Computed values

compound  space group  lab value  method  V/N [Å³ per atom]
TmNiSn  Pnma, no. 62  -  r2SCAN+rVV10  19.2
Sr2Cu(HSeO3)2(SeO3)2  P-1  -  r2SCAN+rVV10  13.9
CsCl-type RuGa  -  volume = 13.64 Å³/atom (diffraction)  DFT-r2SCAN  13.5
Ca2GaSbN4  Pmn21, no. 31  -  DFT-r2SCAN  15.3
ScIn3  I4/mmm  ScIn3 (Pm-3m): volume = 22.18 Å³/atom (diffraction)  DFT-r2SCAN  22.9
strontium yttrium oxide  Pnma, no. 62  volume = 14.58 Å³/atom (diffraction)  HSEsol  14.2
AgIn3Sb2Te2  C2, no. 5  -  r2SCAN+rVV10  34.2
V3Zn2N  P4132, no. 213  -  DFT-r2SCAN  11.6
Cs3AuSn4  Pmmn  -  DFT-r2SCAN  43.9
AgAlSnTe4  I-4, no. 82  -  DFT-r2SCAN  34.0
MgV8O20  Pm, no. 6  -  r2SCAN+rVV10  12.2
cubic lithium zinc antimonide  -  -  DFT-r2SCAN  21.3
Fe3Al2Si  P-3m1, no. 164  -  DFT-r2SCAN  11.2
MgAl2Ge2  P-3m1, no. 164  -  DFT-r2SCAN  19.7
Zr3CuN  Cmcm, no. 63  -  DFT-r2SCAN  16.6
La4O4Se3  Amm2, no. 38  volume = 21.02 Å³/atom (298 K, diffraction)  DFT-r2SCAN  21.2
KInTe2  I4/mcm  volume = 33.53 Å³/atom (diffraction)  DFT-HSE06  35.4
rutile-type chromium dioxide  -  volume = 9.50 Å³/atom (diffraction)  DFT-r2SCAN  9.4
CaTe3O8  C2/c, no. 15  volume = 13.37 Å³/atom (diffraction)  DFT-r2SCAN  13.5
PaN  Fm-3m  -  DFT-PBEsol  14.8
magnesium thioaluminate  I-4, no. 82  MgAl2S4 (Pnma): volume = 19.10 Å³/atom (diffraction)  r2SCAN+rVV10  21.8
ScNi2Si2  I4/mmm  -  DFT-r2SCAN  13.7
orthorhombic neodymium orthoferrite  -  volume = 11.82 Å³/atom (293 K, diffraction)  r2SCAN+U  11.9
Ag2MgGeTe4  I-42m, no. 121  -  DFT-r2SCAN  32.0
Ca4OCl6  P63mc  -  DFT-HSE06  22.4
anti-K2NiF4-type K4OBr2  -  volume = 31.25 Å³/atom (diffraction)  r2SCAN+rVV10  30.4
Zn4Si2O7(OH)2  Cm, no. 8  -  DFT-r2SCAN  13.2
Hg2SnSe4  I-4  volume = 27.55 Å³/atom (diffraction)  DFT-r2SCAN  29.0
MgGeAsP  I212121  -  r2SCAN+rVV10  23.1
zinc-blende aluminum antimonide  -  volume = 28.86 Å³/atom (diffraction)  r2SCAN+rVV10  29.2
Mn3Ni5  Cmmm, no. 65  -  r2SCAN+rVV10  11.3
CaAs2P  P-1, no. 2  -  r2SCAN+rVV10  22.0